Q: What does LDA give for C6NH6Br3 (P2_1/m)?
A: The theoretical largest eigenvalue gap in the neighborhood of the Fermi level is 3.394 eV and the theoretical energy of the lowest unoccupied state relative to the highest occupied state is 3.394 eV.

Q: What does r2SCAN+rVV10 give for Mg_{Zn} (site 5 of 8) in ZnS (P3m1) (substitution level 1/24)?
A: The theoretical largest eigenvalue gap in the neighborhood of the Fermi level is 2.768 eV and the theoretical energy of the lowest unoccupied state relative to the highest occupied state is 2.768 eV.
Experiment gives undoped ZnS (β, F-43m) a band gap of 3.54 eV (300 K).

Task: estimate the r²SCAN result for neutral Hg_{Li} in LiHg2AlSe4 (I-4) (periodic cell with 40 atoms).
Answer: theoretical largest eigenvalue gap in the neighborhood of the Fermi level 1.164 eV and theoretical energy of the lowest unoccupied state relative to the highest occupied state 0.000 eV

Q: What does DD-r2SCANH give for Li3TaO4 (I-43m)?
A: The theoretical largest eigenvalue gap in the neighborhood of the Fermi level is 7.204 eV and the theoretical energy of the lowest unoccupied state relative to the highest occupied state is 7.204 eV.
In the lab, Li3TaO4 (alloy, Fm-3m) shows a band gap of 4.65 eV.

Task: estimate the HISS result for Ni_{Cu} in Cu2ZnSiS2Se2 (C2) (substitution level 1/8) (remark: doubtful).
Answer: theoretical largest eigenvalue gap in the neighborhood of the Fermi level 2.348 eV

Task: estimate the LAK result for BaTiSe3 (P3m1).
Answer: theoretical largest eigenvalue gap in the neighborhood of the Fermi level 0.769 eV and theoretical energy of the lowest unoccupied state relative to the highest occupied state 0.769 eV
In experiments on BaTiSe3 (P31c), the band gap is 0.2 eV (lowest absorption edge in polarised infrared transmission).

Q: What does MGGAC give for a neutral Zn-on-U antisite in cubic double perovskite Ba2UZnO6 (40-atom cell)?
A: The theoretical largest eigenvalue gap in the neighborhood of the Fermi level is 1.401 eV and the theoretical energy of the lowest unoccupied state relative to the highest occupied state is 0.000 eV.

Q: What does HSE give for Cl_{Br} (next to 2 K and 2 Sr) in KSrBr3 (Cmcm) (substitution level 1/18)?
A: The theoretical largest eigenvalue gap in the neighborhood of the Fermi level is 5.516 eV and the theoretical energy of the lowest unoccupied state relative to the highest occupied state is 5.516 eV.

Q: What does N12-SX give for neutral V_{P} in B3N2P (C222) (periodic cell with 72 atoms)?
A: The theoretical largest eigenvalue gap in the neighborhood of the Fermi level is 1.384 eV, the theoretical energy of the lowest unoccupied state relative to the highest occupied state is 1.080 eV, the total magnetization of the cell is 1 μ_B and the max. atomic spin moment ms is 0.154 μ_B.

Task: estimate the DD-RSH-CAM result for Sb_{P} in CrPS4 (C2/m) (substitution level 1/6).
Answer: theoretical largest eigenvalue gap in the neighborhood of the Fermi level 2.176 eV, theoretical energy of the lowest unoccupied state relative to the highest occupied state 2.176 eV, total magnetization of the cell 18 μ_B and max. atomic spin moment ms 3.025 μ_B
Experiment gives undoped CrPS4 (C2/m) an optical gap of 1.4 eV (optical absorption edge).

Q: What does B1WC give for Sr4PBiO (I4mm)?
A: The theoretical largest eigenvalue gap in the neighborhood of the Fermi level is 1.706 eV and the theoretical energy of the lowest unoccupied state relative to the highest occupied state is 1.706 eV.

Q: What does HSE give for neutral Cu_{i} in AgTlS (Pnma) (periodic cell with 24 atoms)?
A: The theoretical largest eigenvalue gap in the neighborhood of the Fermi level is 1.111 eV and the theoretical energy of the lowest unoccupied state relative to the highest occupied state is 0.000 eV.

Task: estimate the LMBJ result for neutral V_{Sr} in ordered Sr0.5Ca0.5S0.5Se0.5 (R3m) (periodic cell with 28 atoms).
Answer: theoretical largest eigenvalue gap in the neighborhood of the Fermi level 3.041 eV and theoretical energy of the lowest unoccupied state relative to the highest occupied state 0.043 eV

Task: estimate the DD-r2SCANH result for Cd_{In} in Na2InRhO4 (P2/m) (substitution level 1/4).
Answer: theoretical largest eigenvalue gap in the neighborhood of the Fermi level 2.462 eV, total magnetization of the cell 1 μ_B and max. atomic spin moment ms 0.153 μ_B

Task: estimate the B1WC result for Sc2MnS4 (Fd-3m) (remark: not the ground state).
Answer: theoretical largest eigenvalue gap in the neighborhood of the Fermi level 1.780 eV, theoretical energy of the lowest unoccupied state relative to the highest occupied state 1.780 eV and max. atomic spin moment ms 4.405 μ_B
Experimentally, it has an ordered moment of 5.27 μB (cubic spinel, single crystal, for Mn, 1.38 K, single-crystal neutron diffraction refinement).

Q: What does RS-DDH give for Ca6SnO8 (Fm-3m)?
A: The theoretical largest eigenvalue gap in the neighborhood of the Fermi level is 5.753 eV and the theoretical energy of the lowest unoccupied state relative to the highest occupied state is 5.753 eV.

Q: What does HSE give for neutral B_{i} in PbB2ZrO6 (R-3) (periodic cell with 30 atoms)?
A: The theoretical largest eigenvalue gap in the neighborhood of the Fermi level is 3.108 eV, the theoretical energy of the lowest unoccupied state relative to the highest occupied state is 1.251 eV, the total magnetization of the cell is 1 μ_B and the max. atomic spin moment ms is 0.117 μ_B.

Q: What does HSE give for Bi substituting for Sb (site 4 of 7) in In5Al3PSb7 (Pm) (1 in 14)?
A: The theoretical largest eigenvalue gap in the neighborhood of the Fermi level is 0.439 eV and the theoretical energy of the lowest unoccupied state relative to the highest occupied state is 0.439 eV.

Q: What does DD-r2SCANH give for Zn_{Cd} in CdB2GeO6 (R-3) (substitution level 1/4)?
A: The theoretical largest eigenvalue gap in the neighborhood of the Fermi level is 7.190 eV and the theoretical energy of the lowest unoccupied state relative to the highest occupied state is 7.190 eV.

Task: estimate the HSE06+D3(BJ) result for HgAlSCl (P3m1).
Answer: theoretical largest eigenvalue gap in the neighborhood of the Fermi level 1.709 eV and theoretical energy of the lowest unoccupied state relative to the highest occupied state 1.709 eV

Q: What does HSE give for Al_{Zn} (site 1 of 3) in MgZn5O6 (P-4m2) (substitution level 1/20)?
A: The theoretical largest eigenvalue gap in the neighborhood of the Fermi level is 2.352 eV and the theoretical energy of the lowest unoccupied state relative to the highest occupied state is 0.000 eV.

Q: What does GW (G₀W₀@r2SCAN) give for Al_{Sc} in wolframite-type ScTaO4 (substitution level 1/4)?
A: The theoretical largest eigenvalue gap in the neighborhood of the Fermi level is 5.912 eV and the theoretical energy of the lowest unoccupied state relative to the highest occupied state is 5.912 eV.

Task: estimate the evGW@r2SCAN result for Ag3Cu3P2S8 (P1).
Answer: theoretical largest eigenvalue gap in the neighborhood of the Fermi level 2.017 eV and theoretical energy of the lowest unoccupied state relative to the highest occupied state 2.017 eV
When Ag1.5Cu1.5PS4 (alloy, Pmn21) is measured, the band gap is 2.37 eV (diffuse reflectance).

Task: estimate the r2SCANh result for Se substituting for Hg in cinnabar (HgS) (P3221) (1 in 12).
Answer: theoretical largest eigenvalue gap in the neighborhood of the Fermi level 1.839 eV and theoretical energy of the lowest unoccupied state relative to the highest occupied state 1.839 eV
As measured, undoped HgS (red HgS, P3121) has a band gap of 2.1 eV.